Task: estimate the GGA-PBEsol result for tetragonal CaIrAl₄Si₂ (P4/mmm).
Answer: stiffness matrix element C33 175.8 GPa, stiffness matrix element C44 58.16 GPa, Poisson's ratio (Hill) 0.275, polycrystalline P-wave velocity 6.061 km s⁻¹, transverse elastic wave velocity in the polycrystal 3.375 km s⁻¹ and Debye temperature (elastic) 428.6 K

Task: estimate the HSE06 hybrid DFT result for monoclinic CsKWO₂F₄ (Cm) (-1.5% biaxial strain in the (001) plane).
Answer: theoretical minimum direct band gap 4.560 eV

Task: estimate the rVV10 result for trigonal Mg₂Al₂S₂Se₃ (P-3m1) (-4.5% uniaxial strain along [1-100]) (remark: without LO-TO splitting).
Answer: highest Γ-point phonon frequency 551 cm^-1

Q: What does MS0 give for orthorhombic Cu₃Ge (-1.5% biaxial strain in the (001) plane)?
A: The DOS near EF (about ±0.2 eV) is 0.275 states/eV per atom.

Task: estimate the GGA-PBEsol result for cubic Zr₂MoRu (Fm-3m).
Answer: Debye temperature (elastic) 352.1 K

Q: What does r2SCAN meta-GGA give for tetragonal NiCo₂GeSi₂ (P4mm)?
A: The formation enthalpy is -0.2 eV per atom.

Task: estimate the r2SCAN meta-GGA result for monoclinic Mg₂CdHgZnSe₅ (Cm) (on the lattice of Mg2CdHgZnS5).
Answer: average electronic part of the relative permittivity 5.920 and orientationally averaged refractive index in the long-wavelength limit 2.433

Q: What does PET-OMat-S (machine-learned potential) give for Sc2TeSe3 (P1)?
A: The transverse elastic wave velocity in the polycrystal is 2.109 km s⁻¹ and the Debye temperature (elastic) is 233.6 K.

Task: estimate the AM05 result for tetragonal Ru₃PtGeSi₃ (P4mm).
Answer: theoretical electronic band gap 0.0 eV

Task: estimate the revPBE0 result for triclinic Na₂La₄Ta₂S₁₁O (P1) (at 6 GPa).
Answer: theoretical electronic band gap 2.8 eV

Task: estimate the HSE06 hybrid DFT result for tetragonal Pt₄Pd₃Si (I4/mmm) (+3.38% shear strain between [110] and [001]) (remark: without LO-TO splitting).
Answer: highest Γ-point phonon frequency 260 cm^-1

Task: estimate the TPSSh result for cubic AgMgRhH₆ (F-43m).
Answer: theoretical electronic band gap 2.9 eV

Task: estimate the SevenNet-l3i5 (machine-learned potential) result for trigonal PbCr₂O₆ (P-31m) (remark: doubtful: it relaxed to a cell whose proportions differ from the given one's by over 8%).
Answer: volume 11 Å3/atom

Task: estimate the r2SCANh result for rhombohedral Mg₂Hg₃STe₄ (R3m).
Answer: theoretical electronic band gap 0.4 eV

Q: What does r2SCAN meta-GGA give for orthorhombic LaNiAl₂ (Cmcm)?
A: The DOS near EF (about ±0.2 eV) is 0.534 states/eV per atom.

Task: estimate the GGA-PBEsol result for trigonal YGa₃Al₂ (P-3m1).
Answer: bulk modulus 78 GPa

Q: What does SevenNet-0 (machine-learned potential) give for monoclinic YPb₂SbO₆ (C2/m)?
A: The formation enthalpy is -1.9 eV per atom.

Task: estimate the r2SCAN meta-GGA result for monoclinic HfO₂ (P2₁/c) (at 6 GPa).
Answer: bulk modulus 200 GPa
Measurements on HfO2 (P21/c) find a bulk modulus of 195 GPa (X-ray diffraction under pressure).

Task: estimate the WC result for Ti2Se (P63/mmc) (-3.6% biaxial strain in the (0001) plane, other dimensions held).
Answer: DOS near EF (about ±0.2 eV) 0.532 states/eV per atom

Task: estimate the rVV10 result for monoclinic GaBr₂I (C2/m).
Answer: electron effective mass 0.42 m_0

Task: estimate the DD-r2SCANH result for rhombohedral Cs₃Li₃As₂ (R-3m).
Answer: theoretical electronic band gap 2.3 eV

Q: What does rMGGAC give for rhombohedral Mg₂Hg₂ZnS₅ (R3m)?
A: The theoretical minimum direct band gap is 1.541 eV.

Task: estimate the LAK result for trigonal VNb₂ (P-3m1).
Answer: volume 17 Å3/atom

Task: estimate the SevenNet-0 (machine-learned potential) result for Cu2CdGeSTe3 (Cm) (remark: without LO-TO splitting).
Answer: highest Γ-point phonon frequency 285 cm^-1

Task: estimate the r2SCAN meta-GGA result for BeO (I4/m).
Answer: volume 8 Å3/atom
As measured, BeO (P63mc) has a volume of 6.90 Å³/atom (diffraction).

Q: What does DFT-LDA give for SnSi7 (I-42m) (on the lattice of GeSi7)?
A: The theoretical electronic band gap is 0.4 eV.

Q: What does GGA-PBEsol give for tetragonal WMoPt₄ (P4/mmm) (+2.4% uniaxial strain along [001]) (remark: without LO-TO splitting)?
A: The highest Γ-point phonon frequency is 230 cm^-1.

Task: estimate the r2SCAN+SOC result for tetragonal Sc₂HfAu (P4/mmm).
Answer: DOS near EF (about ±0.2 eV) 1.005 states/eV per atom

Q: What does r2SCAN meta-GGA give for orthorhombic Hf₃Rh₆Zn₂Ga (Immm) (at 10 GPa)?
A: The longest Zn bond length in the first coordination shell is 2.666 Å and the volume change is -4.373 %.

Q: What does GGA-PBEsol give for Ca2Rh3Pd (R-3m)?
A: The formation enthalpy is -0.4 eV per atom.

Task: estimate the r2SCAN meta-GGA result for Ca2Pt3Zn (R-3m).
Answer: volume 18 Å3/atom

Q: What does SevenNet-0+D3(BJ) (machine-learned potential) give for Ag2SnSe2Te (Cmc21)?
A: The volume is 29 Å3/atom.